Crystal & Space group & System & Method & Remark & Result & measured \\
\hline
Ti3Rh2NiGa2Al & Amm2 & - & SevenNet-0 (machine-learned potential) & without LO-TO splitting & maximum zone-center phonon frequency (no LO-TO splitting) 280 1/cm & - \\
Ta3Nb2Rh & P4/mmm & - & DFT-r2SCAN & - & mean atomic volume 17 Å³/atom & - \\
ordered Ba0.5Ca0.5Te & P4/mmm & - & TASK & - & calculated electronic band gap 2.8 eV & - \\
H2MnO2 & C2/m & -3% biaxial strain in the (001) plane, other dimensions held & rev-vdW-DF2 & - & calculated electronic band gap 1.0 eV & - \\
Ca2Li2STeF2 & P4mm & - & DFT (LDA) & - & calculated electronic band gap 1.8 eV & - \\
SrCuCrS3 & P2_1/m & collinear uudd ordering & vdW-DF2 & - & largest on-site spin moment 2.818 μ_B; energy relative to the ferromagnetically initialized state 22.23 meV per Cr atom & - \\
FePS4 & C2/m & at the lattice parameters of FePSe4 & PBEsol+DMFT & - & largest long-lived d-shell local moment in the paramagnetic state 1.188 μ_B; maximum instantaneous local moment of a d shell 1.835 μ_B; quasiparticle mass enhancement 4.317 & - \\
LiMn3C & Pm-3m & - & MS-PBEl & doubtful & heat of formation 0.1 eV per atom & - \\
Ca2Ir4GaSi3 & P-4m2 & - & SevenNet-l3i5 (machine-learned potential) & - & mean atomic volume 17 Å³/atom & - \\
Ho2CN2O2 & P-3m1 & P = 20 GPa & DFT-HSE06 & doubtful: the cells may be in different spin or electronic states, so their differences needn't come from the stated change & direction-averaged hole mass mh (harmonic mean) 2.597 m_e; largest on-site spin moment 3.928 μ_B & - \\
YZr2Co2 & I4/mmm & - & PBEsol+DMFT & - & largest long-lived d-shell local moment in the paramagnetic state 0.063 μ_B; maximum instantaneous local moment of a d shell 1.447 μ_B; quasiparticle mass enhancement 1.129 & - \\
CaSnBi2O8 & Cmmm & - & DFT-r2SCAN & - & Hill-averaged shear modulus GH 65.59 GPa; E_Hill 170.8 GPa; Poisson's ratio (Hill) 0.302; vL (polycrystal) 5.690 km s⁻¹; shear sound speed (polycrystalline) 3.031 km s⁻¹; θD from elastic constants 421.8 K & - \\
ErTiSi & P4/nmm & ε_biax = +2.4% in the (110) plane & PBEsol+DMFT & 4f levels left out & calculated electronic band gap 0.0 eV & - \\
CS2 & P42/mnm & at 2 GPa & rVV10 & - & calculated electronic band gap 2.1 eV & - \\
Ti3MoCo2 & P-3m1 & at the lattice parameters of Ti3MoRh2 & DFT-PBEsol & doubtful & largest on-site spin moment 0.525 μ_B & - \\
HgSnAs & C2 & - & DFT-HSE06 & - & calculated electronic band gap 0.0 eV & - \\
CrAu5 & C2/m & uniaxially strained by -2% along [001] & DFT-r2SCAN & - & magnetic moment 0.0 μB per atom & - \\
Ti3Mo5 & Cmmm & - & DFT-PBEsol & - & heat of formation -0.1 eV per atom & - \\
Ti3Zr3VBi2 & P-62m & - & DFT-HSE06 & - & density of electronic states g(E) within roughly 0.2 eV on either side of the Fermi level 0.526 states/eV per atom & - \\
AgH4C2N3Se2 & P2_1/c & - & HSE06+D3(BJ) & - & calculated lowest direct bandgap 3.118 eV & - \\
Zr4InBi & Cmmm & - & DFT-HSE06 & doubtful: it includes the strain energy of another functional's geometry & heat of formation -0.3 eV per atom & - \\
CrP2Se6 & R3 & - & DFT-r2SCAN & - & calculated electronic band gap 0.0 eV & - \\
Ir2Si & Fm-3m & - & RPA@PBEsol & doubtful: it includes the strain energy of another functional's geometry & heat of formation -0.4 eV per atom & - \\
ZnGa2O4 & Cmcm & - & DFT-PBEsol & - & mean atomic volume 10 Å³/atom & - \\
beta-TaNO & P21/c & at 10 GPa & DD-PBE0 & - & calculated electronic band gap 2.9 eV & TaNO (P21/c) at ambient pressure: band gap = 2.25 eV (powder, optical) \\
ZrAgGe2 & P4/nmm & - & PET-MAD-S 1.6 (machine-learned potential) & - & elastic stiffness coefficient c44 52.28 GPa; Poisson's ratio (Hill) 0.290; vL (polycrystal) 4.895 km s⁻¹; shear sound speed (polycrystalline) 2.660 km s⁻¹; θD from elastic constants 336.6 K & - \\
CdPb3S3Se & R3m & at the lattice parameters of MgPb3S3Se & DFT-r2SCAN & - & calculated lowest direct bandgap 0.967 eV & - \\
InPbIO6 & P312 & - & DFT (LDA) & - & heat of formation -1.1 eV per atom & - \\
Ga6AlN2As5 & Cm & - & PET-OMat-S (machine-learned potential) & - & heat of formation -0.2 eV per atom & - \\
thortveitite-type copper pyroarsenate & - & [001] axis strained by +1.6%, remaining dimensions unchanged & DFT-r2SCAN & - & magnetic moment 0.2 μB per atom & - \\
ordered Sr0.5Ca1.5Ge3 & Pm & - & PET-OMat-S (machine-learned potential) & without LO-TO splitting & maximum zone-center phonon frequency (no LO-TO splitting) 238 1/cm & - \\
orthorhombic strontium stannate & Pnma & under +5.4% shear between [001] and [010] & evGW0@r²SCAN & - & calculated electronic band gap 4.1 eV & unstrained SrSnO3 (perovskite, Pnma): optical gap = 4.06 eV \\